DFT results

Task: estimate the rev-vdW-DF2 result for wurtzite InAs [P63mc] (+1.6% uniaxial strain along [0001], other dimensions held) (remark: without LO-TO splitting).
Answer: highest optical phonon frequency at Γ 204 cm^-1
Measurements on InAs (P63mc) find a highest zone-centre phonon of 217.2 cm⁻¹ (nanostructure, 78 K, Raman scattering).

Q: What does r²SCAN give for LiSn2I5 [C2] (remark: without LO-TO splitting)?
A: The highest optical phonon frequency at Γ is 219 cm^-1.

Q: What does PET-OMat-S (machine-learned potential) give for ordered Hg0.4Zn0.6S0.4Se0.6 [R3m] (on the lattice of Cd2Zn3S2Se3) (remark: without LO-TO splitting)?
A: The highest optical phonon frequency at Γ is 305 cm^-1.

Task: estimate the r²SCAN result for Ti4IrAg [P4/mmm] (at 8 GPa) (remark: without LO-TO splitting).
Answer: highest optical phonon frequency at Γ 365 cm^-1

Q: What does HISS give for Ca4ZnO5 [I4] (+5.4% shear strain between [001] and [110]) (remark: without LO-TO splitting)?
A: The highest optical phonon frequency at Γ is 472 cm^-1.

Task: estimate the GGA-PBEsol result for MgPtTe [F-43m] (remark: without LO-TO splitting).
Answer: highest optical phonon frequency at Γ 227 cm^-1

Q: What does GGA-PBEsol give for Hf2Mo [Cmcm] (-1% uniaxial strain along [010]) (remark: without LO-TO splitting)?
A: The highest optical phonon frequency at Γ is 187 cm^-1.

Task: estimate the r²SCAN result for ZrN [P-62m] (+2.4% biaxial strain in the (0001) plane, other dimensions held) (remark: without LO-TO splitting).
Answer: highest optical phonon frequency at Γ 627 cm^-1

Q: What does GGA-PBEsol give for Ti2InN [R-3m] (remark: without LO-TO splitting)?
A: The highest optical phonon frequency at Γ is 601 cm^-1.

Task: estimate the r²SCAN+D3(BJ) result for Na2CaCl4 [C2/m] (remark: without LO-TO splitting).
Answer: highest optical phonon frequency at Γ 275 cm^-1

Task: estimate the EAM (force field) result for TaAu [P4/nmm] (-2.4% uniaxial strain along [100]) (remark: without LO-TO splitting).
Answer: highest optical phonon frequency at Γ 133 cm^-1

Q: What does GGA-PBEsol give for ordered Hg0.125Cd0.125Zn0.75Se [P-42m] (remark: without LO-TO splitting)?
A: The highest optical phonon frequency at Γ is 228 cm^-1.

Task: estimate the PET-MAD-S 1.6 (machine-learned potential) result for LiVSe3 [Cm] (remark: without LO-TO splitting).
Answer: highest optical phonon frequency at Γ 424 cm^-1

Q: What does r²SCAN give for K2PbHfTe4 [P2/m] (at 2 GPa) (remark: without LO-TO splitting)?
A: The highest optical phonon frequency at Γ is 172 cm^-1.

Task: estimate the HSE result for alpha-WSnO4 (+1.5% biaxial strain in the (001) plane, other dimensions held) (remark: without LO-TO splitting).
Answer: highest optical phonon frequency at Γ 996 cm^-1
In the lab, unstrained WSnO4 (Pnna) shows a highest zone-centre phonon of 778 cm⁻¹ (powder, micro-Raman spectroscopy).

Task: estimate the GGA-PBEsol result for Be2Mg2Se3Te [R3m] (+1% uniaxial strain along [1-100]) (remark: without LO-TO splitting).
Answer: highest optical phonon frequency at Γ 543 cm^-1

Task: estimate the r²SCAN+rVV10 result for Sn2PtS6 [C2/m] (remark: without LO-TO splitting).
Answer: highest optical phonon frequency at Γ 342 cm^-1

Task: estimate the MACE-MPA-0 (machine-learned potential) result for LiSc2TaO6 [R3] (+2.25% biaxial strain in the (0001) plane) (remark: without LO-TO splitting).
Answer: highest optical phonon frequency at Γ 711 cm^-1

Task: estimate the HSE12s result for Ag2CuAl9 [P-3m1] (remark: without LO-TO splitting).
Answer: highest optical phonon frequency at Γ 315 cm^-1

Task: estimate the r²SCAN result for PdAlSn [F-43m] (remark: without LO-TO splitting).
Answer: highest optical phonon frequency at Γ 209 cm^-1

Q: What does HSE give for Nb2FePtSn2 [I-42d] (remark: without LO-TO splitting)?
A: The highest optical phonon frequency at Γ is 278 cm^-1.

Q: What does r²SCAN give for delafossite PdCoO2 (remark: without LO-TO splitting)?
A: The highest optical phonon frequency at Γ is 715 cm^-1.
As measured, PdCoO2 (R-3m) has a highest zone-centre phonon of 730 cm⁻¹ (delafossite, single crystal).

Q: What does GGA-PBEsol give for YNiAuZn [R3m] (+2.25% biaxial strain in the (0001) plane) (remark: without LO-TO splitting)?
A: The highest optical phonon frequency at Γ is 194 cm^-1.

Task: estimate the GGA-PBEsol result for Ti2N2O [I4/mmm] (on the lattice of Hf2N2O) (remark: without LO-TO splitting).
Answer: highest optical phonon frequency at Γ 495 cm^-1